First-principles data

| Crystal | Space group | System | Method | Remark | Result | experimental value |
|---|---|---|---|---|---|---|
| perovskite CuSeO3 | Pnma | - | r2SCAN+U | - | mass density 5.40 g/cm3; energy relative to the most stable decomposition products 17 meV/atom | - |
| CuO3V | R3c | - | r2SCAN+U | - | magnetization M 0.0 Bohr magnetons per atom | - |
| CaSn2Te3 | P-3m1 | neutral calcium vacancy, Ca-rich growth conditions | r2SCAN | - | defect formation enthalpy ΔHf 3.3 eV | - |
| Ba2Cu13La2 | R-3m | - | r2SCAN | the magnetic order is undecided | magnetization M 0.0 Bohr magnetons per atom | - |
| N11Nb4Ta8(10-11) slab | R-3m | - | r2SCAN | - | surface formation energy 2.9 J/m2 | - |
| Co3Ir | P6_3/mmc | - | r2SCAN | - | B0 246 GPa | - |
| NiPV | Pnma | - | r2SCAN | - | ΔHf -0.8 eV per atom | - |
| N18Na8Ta9(100) slab | C2/m | - | r2SCAN | - | E_vac − EF 4.5 eV | - |
| Ba2Bi2O5 | Pnnm | - | r2SCAN+U | - | V/N 18 Å3/atom | - |
| ErGa2Pt5(114) slab | I4/mmm | - | RPBE | - | RPBE ΔE_ads(*O) 0.46 eV; RPBE-calculated adsorption energy E_ads for CO -1.44 eV; E_ads(O) − E_ads(CO) (RPBE) 1.90 eV | - |
| beta-Mo2O8Zr | - | - | HSE06 | - | computed energy band gap 4.1 eV | - |
| Al2FeIr(213) slab | I4/mmm | - | r2SCAN | - | surface formation energy 2.1 J/m2 | - |
| karrooite (MgO5Ti2) | - | - | r2SCAN | - | ΔHf -3.3 eV per atom | formation enthalpy = -2509 kJ/mol (298 K, NIST-JANAF thermochemical tables) |
| Pd5GeTe2 | I4/mmm | (001) surface, slab: large | BEEF-vdW, on RPBE's structures | - | BEEF-vdW hydrogen adsorption energy E_ads 0.12 eV | - |
| ZrNiSn | Pnma | (112) surface | r2SCAN | - | E_vac − EF 4.3 eV | - |
| Al2CoGa | P4_2/mnm | - | r2SCAN+rVV10 | - | computed energy band gap 0.0 eV | - |
| Ac3C4Ir | C2/m | - | r2SCAN+rVV10 | - | magnetization M 0.0 Bohr magnetons per atom | - |
| FeMo17NiS39Ti3 | P1 | - | r2SCAN | - | ΔHf -0.9 eV per atom | - |
| Ag2BiBr2F3(013) slab | P-1 | - | r2SCAN | perhaps lowered by a distortion | surface formation energy 0.2 J/m2 | - |
| NiCuZnAl | F-43m | - | r2SCAN | - | magnetization M 0.0 Bohr magnetons per atom | - |
| CsSn9Se12S6 | P-3m1 | - | r2SCAN+rVV10 | - | modulus of rigidity 8 GPa; Young modulus 20 GPa | - |
| Ba8O22V7 | C2/m | - | r2SCAN+U | - | surface V_O formation energy 5.31 eV | - |
| Lu2Si4Ta2Ti | P2_1 | - | r2SCAN | - | ΔHf -0.8 eV per atom | - |
| CsSi8Y6 | Immm | - | r2SCAN | - | magnetization M 0.0 Bohr magnetons per atom | - |
| Cd2O8Zr3 | C2/m | - | r2SCAN | - | ΔHf -2.9 eV per atom | - |
| N8Si2Ti5 | P-3m1 | - | r2SCAN | - | ΔHf -1.6 eV per atom | - |
| B6In2O12Si | R-3 | - | r2SCAN | - | B0 45 GPa | - |
| AgBTi | P-3m1 | - | r2SCAN | - | mass density 7.02 g/cm3; energy relative to the most stable decomposition products 77 meV/atom; atomization energy per atom 5.10 eV per atom; density of states at the Fermi energy 0.44 per eV per atom | - |
| B6Sc3Si | P2/m | - | r2SCAN | - | ΔHf -0.8 eV per atom | - |
| As15Ba7CsGeNi9Ru3Zn4 | Pmm2 | - | r2SCAN | - | modulus of rigidity 30 GPa; Young modulus 78 GPa | - |
| MgSb2O6 | P42/mnm | (110) surface | r2SCAN | - | ionization potential (IP) 7.7 eV | - |
| CrO3Pr | Pnma | - | r2SCAN+U | - | ΔHf -3.1 eV per atom | - |